Computed values

Within AM05, Sc3TiPt2 (space group P4/mmm) (remark: doubtful: it includes the strain energy of another functional's geometry) is found to have an E_form of -0.74 eV per atom. Within SevenNet-0+D3(BJ) (machine-learned potential), NbSeSH (space group R3m) (2 + 2 superlattice) is found to have an atomic volume of 17.1 A^3/atom. Within PBEsol, Rb2Zn2AsP (space group P-6m2) (1 + 1 superlattice) is found to have a mass density of 4.234 g/cc, an avg. NN distance rNN of 2.786 Å, a unit-cell parameter a of 4.143 Å, a lattice constant c of 10.76 Å, an average nearest-neighbor distance around P (CN = 3) of 2.392 Å and an average nearest-neighbor distance around As (CN = 3) of 2.392 Å. Within r2SCAN+rVV10, a 2D sheet of Te2Se (two layers, turned 180°, Te over Se) is found to have a computed bandgap of 0.37 eV. As measured, SnO (P4/nmm) has a volume of 17.48 Å³/atom (diffraction). Within LDA, SnO (space group Pbcm) is found to have an atomic volume of 16.8 A^3/atom. BaPdAgBiSb (space group Pma2) (2 + 2 superlattice) was studied in PET-MAD-S 1.6 (machine-learned potential), where its bulk modulus K equals 60 GPa. Ir2Si (space group Pnma) was studied in LDA, where its density of states N(E) averaged over approximately EF ± 0.4 eV equals 0.505 states/eV per atom. Pt2Cu3Ag3 (space group R-3m) (2 + 2 superlattice) was studied in vdW-DF2, where its density of states N(E) averaged over approximately EF ± 0.4 eV equals 0.351 states/eV per atom. Within PBEsol, Ba2AgAuIn (space group Pmmm) (1 + 1 superlattice) is found to have a computed bandgap of 0.00 eV. Mn2Al4GaGe (space group P-6m2) (1 + 1 superlattice) was studied in PBEsol, where its total magnetic moment per atom equals 0.12 Bohr magnetons per atom. Experimentally, Mg0.5Zn0.5O (alloy) has a band gap of 4.5 eV (film, metastable solid solution). ordered Mg0.5Zn0.5O (space group P4/mmm) (1 + 1 superlattice) was studied in vdW-DF, where its computed bandgap equals 1.63 eV. Within rVV10, NiPtO4 (space group P-3m1) (1 + 1 superlattice) is found to have a me* of 1.05 m_e. Within HSE06, BeAlGaTe4 (space group I-4) (1 + 1 superlattice) is found to have an E_form of -0.49 eV per atom. Ir3Ni2 (space group R-3m) was studied in r2SCAN, where its E_form equals 0.03 eV per atom. Within LDA, ordered Zr0.5Ti0.5Ge2 (space group F222) (1 + 1 superlattice) is found to have a computed bandgap of 0.00 eV. Within r2SCAN, LaGaTeSe (space group Pm) (2 + 2 superlattice) is found to have a mass density of 6.266 g/cc, an avg. NN distance rNN of 2.831 Å, a unit-cell parameter a of 6.142 Å, a unit-cell parameter b of 4.420 Å, a lattice constant c of 8.106 Å and a conventional unit cell angle β of 90.45 degrees.